## CdS2O7 (space group C2/c)
HSE results
calculated direct band gap: 5.97 eV

## Cs-Sr-Tl-Sn compound Cs₃SrTlSn₃ (space group #12)
HSE results
calculated direct band gap: 1.31 eV

## NaBaNbS4 (space group I-4)
r2SCANh results
calculated direct band gap: 2.69 eV
density: 3.19 g/cm3

## CaBi₂Te₂Se₂ (space group #166)
rev-vdW-DF2 results
calculated direct band gap: 0.78 eV

## barium iridium selenide (BaIr₂Se₄) (space group #11)
HSE results
calculated direct band gap: 1.99 eV

## silver beryllium iodide (Ag₂BeI₄) (space group #121)
HSE results
calculated direct band gap: 3.60 eV

## lutetium copper sulfide (LuCu₅S₄) (space group #26)
r²SCAN results
calculated direct band gap: 0.86 eV

## TaO₂F (space group #152)
HSE results
calculated direct band gap: 4.89 eV
experiment: TaO2F (perovskite-type with empty A site, Pm-3m): band gap = 4.1 eV (powder, diffuse reflectance)

## scandium hafnium oxide (Sc₄Hf₃O₁₂) (space group #2)
HSE results
calculated direct band gap: 6.08 eV

## silver mercury iodide (Ag₂HgI₄) (space group #111)
HSE results
calculated direct band gap: 2.05 eV
experiment: Ag2HgI4 (I-4): band gap = 2.45 eV (nanostructure, diffuse reflectance)

## Ra2MgUO6 (space group Fm-3m)
HSE results
calculated direct band gap: 3.97 eV
density: 8.82 g/cm3

## cesium strontium bismuth arsenide (Cs₂Sr₂BiAs) (space group #99)
HSE results
calculated direct band gap: 1.53 eV

## AlP (space group Pbca)
r2SCANh results
calculated direct band gap: 3.12 eV
density: 2.25 g/cm3
experiment: AlP (F-43m): smallest direct gap = 3.56 eV (300 K); AlP (zincblende, F-43m): density = 2.38 g/cm³

## LuSb3F12 (space group Cm)
HSE results
calculated direct band gap: 6.33 eV

## GaPO₄ (space group #5)
HSE results
calculated direct band gap: 6.64 eV
experiment: GaPO4 (P3121): band gap = 7.1 eV

## potassium nickel sulfide (K₂NiS₂) (space group #139)
HSE results
calculated direct band gap: 2.78 eV